## Ba3ZnSb2O9 [P63/mmc]
r²SCAN+D3 results
remark: of the electrons alone, at long wavelengths
index of refraction: 1.99
birefringence Δn: 0.0310

## tetragonal BaMn2As2 (barium manganese arsenide) [I4/mmm]
r²SCANh results
remark: in its own antiferromagnetic order
net magnetization: 0.00 μ_B/atom

## alpha-Bi2O2(SeO3) [Aem2]
revPBE results
a-axis length: 12.282 angstrom
b-axis lattice constant: 17.029 angstrom
cell length c: 5.625 angstrom
measured: a = 11.425, b = 16.244, c = 5.487 Å (293 K, diffraction, on the paper's own axes)

## rock-salt lithium bromide, on the r2SCAN+D4 structure
r²SCAN results
remark: of the electrons alone, at long wavelengths
index of refraction: 1.80
birefringence Δn: 0.000
measured: refractive index = 1.784 (at 589 nm, 298 K)

## wurtzite AlN [P63mc]
RPBE results
a-axis length: 3.149 angstrom
cell length c: 5.050 angstrom
measured: a = 3.11, c = 4.98 Å (wurtzite, 298 K, ultrafine powder, X-ray diffraction)

## SmBiW2O9 [Pnma], on the r2SCAN structure
G₀W₀@HSE06 results
remark: 4f levels left out
calculated smallest direct gap: 5.17 eV

## tetragonal Cu2Sb (dicopper antimonide) [P4/nmm]
BEEF-vdW, with its ensemble's spread results
E_form: 0.04 eV/atom
measured: formation enthalpy = -11.7 kJ/mol (298 K)

## Ni3Ti-type TiPd3
r²SCAN+D4 results
volume: 14.7 Å3/atom
measured: TiPd3 (Pm-3m): volume = 13.94 Å³/atom (diffraction)

## orthorhombic iodine, on the r2SCAN+rVV10 structure
QSGW results
calculated smallest direct gap: 2.74 eV
measured: band gap = 1.3 eV

## clinopyroxene calcium magnesium metasilicate
BEEF-vdW results
C33: 255 GPa
C44: 76.0 GPa
C66: 65.0 GPa

## tetragonal As2 Na2 O1 Ti2 [I4/mmm]
HSE06 results
a-axis length: 4.057 angstrom
cell length c: 15.267 angstrom
measured: a = 4.07, c = 15.288 Å

## antifluorite sodium selenide, on the r2SCAN+rVV10 structure
HSE06 results
calculated smallest direct gap: 3.05 eV

## orthorhombic SbSeI (antimony selenoiodide) [Pnma]
HSEsol results
remark: without LO-TO splitting
highest phonon wavenumber at q = 0 (without LO–TO splitting): 227 1/cm
measured: SbSeI (Pnma): highest zone-centre phonon = 206 cm⁻¹ (film, Raman scattering)

## cubic nickel chromite
RPBE results
calculated band-gap energy: 0.00 eV
measured: optical gap = 1.8 eV (spinel, ceramic, 298 K, direct-transition plot, UV-Vis absorption)

## orthorhombic Ba2YCu3O7 (Y-123) [Pmmm]
r²SCAN results
compression modulus: 126 GPa
measured: bulk modulus = 103 GPa (oxygen-deficient O7-δ, high-pressure X-ray diffraction)

## NdTe2 [P4/nmm]
optB86b-vdW results
a-axis length: 4.475 angstrom
cell length c: 9.120 angstrom
measured: a = 4.413, c = 9.026 Å (diffraction)